Calculated properties

| compound | space group | system | theory | remark | result | experiment |
|---|---|---|---|---|---|---|
| La₄GeTe₃ | Pm3̄m | - | r2SCAN+rVV10 | - | bulk modulus 61 GPa | - |
| Cs₄Re₆S₁₃ | C2/c | - | G0W0 with spin-orbit coupling | - | calculated band gap 2.52 eV | - |
| Li3CuO2F2 | Cmmm | - | r²SCAN | - | distance of the first peak above the first inflection 0.4 eV | - |
| rock-salt calcium sulfide | - | - | r²SCAN | - | Debye mean of the sound speeds 4.50 km/s; highest sound speed in any direction 7.26 km/s; lowest sound speed in any direction 3.74 km/s; acoustic impedance of a polycrystal 17.6 MRayl; least lattice thermal conductivity at 300 K by Cahill's model 0.89 W/(m K) | - |
| FeCo₅Al₄ | P4/mmm | - | r2SCAN, with independent particles | - | film's extinction coefficient k at 193 nm 1.95; film's refractive index n at 193 nm 2.25; thickness for an optical density of 3 at 193 nm 53 nm | - |
| Li2MgGeTe4 | I-4 | - | HSEsol | - | calculated least direct gap 2.15 eV; calculated band gap with spin-orbit coupling 1.64 eV; density 4.23 g/cm³; energy above competing phases 26 meV/atom | - |
| hexagonal dicobalt germanide | P6₃/mmc | double counting: fixed, kelvin: 600, wavelength: 633 | r2SCAN+DMFT at 600 K with a fixed double counting, paramagnetic, from the conductivity under 0.5 eV | - | plasma energy of the conductivity under 0.5 eV by DMFT 4.15 eV | - |
| Ca₂PtN₂ (110) surface | I4/mmm | - | r²SCAN | - | work function 3.28 eV | - |
| Sc₄GeTe₄ | C2/m | - | r2SCAN+rVV10, quasi-harmonic to first order | - | mean linear thermal expansion from 300 to 1000 K by r2SCAN 12.4 10⁻⁶/K; thermal pressure coefficient at 300 K by r2SCAN 1.83 MPa/K; mean Grüneisen parameter at 300 K by r2SCAN 1.23; mean linear thermal expansion at 300 K by r2SCAN 12.1 10⁻⁶/K; thermal expansion along a at 300 K by r2SCAN 12.0 10⁻⁶/K; thermal expansion along b at 300 K by r2SCAN 12.4 10⁻⁶/K | - |
| Mg₄TiN₄ | P1̄ | - | HSE06 | - | calculated least direct gap 2.90 eV | - |
| KNaSe (001) surface | Pnma | - | r2SCAN+rVV10 | - | surface energy 0.45 J/m² | - |
| BaSrLaBiO6 | P-1 | - | r2SCAN with the gap of HSE06, with independent particles | - | film's extinction coefficient k at 633 nm 0.00; film's refractive index n at 633 nm 2.06 | - |
| K₂PtSe₂ | Immm | - | Boltzmann equation in r2SCAN+rVV10 | - | share of the lattice thermal conductivity that is tunnelling between modes at 300 K by the Boltzmann equation in r2SCAN 2.76 %; ratio of the best direction's lattice thermal conductivity to the worst's at 300 K by the Boltzmann equation in r2SCAN 3.67; lattice thermal conductivity in its worst direction at 300 K by the Boltzmann equation in r2SCAN 1.68 W/(m K); mean width of the phonons, as a share of their frequency, at 300 K by the Boltzmann equation in r2SCAN 2.21 %; mean lattice thermal conductivity at 300 K by the Boltzmann equation in r2SCAN 3.20 W/(m K) | - |
| Cu₆InO₈ | Fm3̄m | - | r²SCAN | - | largest atomic moment 0.54 μB; magnetisation 0.05 T; size of the spin polarisation at Fermi level 4 %; lead of parallel spins over the best other order -44 meV per magnetic atom | - |
| epsilon-dititanium nitride | - | - | r²SCAN | - | formation energy -1.46 eV per atom | formation enthalpy = -397.4 kJ/mol (handbook value quoted as experimental) |
| chalcopyrite MgSnAs₂ | I4̄2d | - | rev-vdW-DF2 | - | volume 28.1 Å³ per atom | - |
| Co₃Al₂Si (103) surface | P4/mmm | - | r²SCAN | - | surface energy 2.07 J/m² | - |
| Sc6Pd5 | Immm | (001) surface | r²SCAN | - | surface energy 1.22 J/m² | - |
| LaNbSi₃ | P6₃/mmc | - | r2SCAN, from the optical spectrum | - | plasma energy of the free electrons 3.12 eV | - |
| Ta₂Co (112) surface | I4/mcm | no spin | r²SCAN | - | surface energy 3.01 J/m² | - |
| platinum(II) sulfide | P4₂/m | - | Boltzmann equation in r2SCAN | - | share of the lattice thermal conductivity that is tunnelling between modes at 300 K by the Boltzmann equation in r2SCAN 0.30 %; ratio of the best direction's lattice thermal conductivity to the worst's at 300 K by the Boltzmann equation in r2SCAN 1.11; lattice thermal conductivity in its worst direction at 300 K by the Boltzmann equation in r2SCAN 29.85 W/(m K); mean width of the phonons, as a share of their frequency, at 300 K by the Boltzmann equation in r2SCAN 0.15 %; mean lattice thermal conductivity in r2SCAN at 300 K 32.1 W/(m K) | - |
| wurtzite InP | P63mc | - | r²SCAN | - | density 4.70 g/cm³; cohesive energy 3.27 eV/atom | InP (F-43m): cohesive energy = 3.48 eV per atom; InP (zincblende, F-43m): density = 4810 kg/m³ (298 K) |
| La₂Ni₅Cu₁₂ | R3̄m | - | r²SCAN | - | density 8.59 g/cm³; energy above competing phases 27 meV/atom; cohesive energy 4.21 eV/atom; states at Fermi level 0.44 per eV per atom | - |
| NaAgAs | Imm2 | - | r²SCAN | - | volume 20.3 Å³ per atom | - |
| SrMn₂P₂ | I4/mmm | temperature: 300 | HSE06 | - | share of the heat-carrying phonons' scattering that is by four-phonon collisions at 300 K by the Boltzmann equation in HSE06 16.0 %; free path beyond which half of the heat is carried at 300 K by the Boltzmann equation in HSE06 8.5 nm | - |
| PbBiS₂F | P4/nmm | - | optB86b-vdW | - | calculated band gap 1.06 eV | - |
| Lu₂BeO₄ | Pnma | - | r²SCAN | - | bulk modulus 135 GPa | - |
| Pd₅TlAs | P4/mmm | - | r²SCAN | - | bulk modulus 152 GPa | - |
| Y4Zn2O | C2/m | - | r²SCAN | - | density 5.46 g/cm³; energy above competing phases 53 meV/atom; cohesive energy 4.28 eV/atom; states at Fermi level 0.53 per eV per atom | - |
| barium ditelluride | I4/mcm | temperature: 300, mass of: Ba, mass: 40.0 | Boltzmann equation in r2SCAN, with Ba's mass set to 40 | - | share of the lattice thermal conductivity that is tunnelling between modes at 300 K by the Boltzmann equation in r2SCAN, with one element's mass changed 4.00 %; share of the heat-carrying phonons' scattering that is by four-phonon collisions at 300 K by the Boltzmann equation in r2SCAN, with one element's mass changed 16.0 %; free path beyond which half of the heat is carried at 300 K by the Boltzmann equation in r2SCAN, with one element's mass changed 14.3 nm; lattice thermal conductivity along a at 300 K by the Boltzmann equation in r2SCAN, with one element's mass changed 1.80 W/(m K); lattice thermal conductivity along b at 300 K by the Boltzmann equation in r2SCAN, with one element's mass changed 1.80 W/(m K); lattice thermal conductivity along c at 300 K by the Boltzmann equation in r2SCAN, with one element's mass changed 1.74 W/(m K) | - |
| YSc(BO₃)₂ | R3̄ | - | r²SCAN | without LO-TO splitting | highest zone-center phonon frequency 1241 cm⁻¹ | - |
| TiCuGeAs | P4/nmm | - | r2SCAN, for the best-conducting or the mean polarisation | above a zero of ε1 at 0.39 eV that is too damped to count | energy of the lowest plasmon for the best-conducting or the mean polarisation 18.70 eV | - |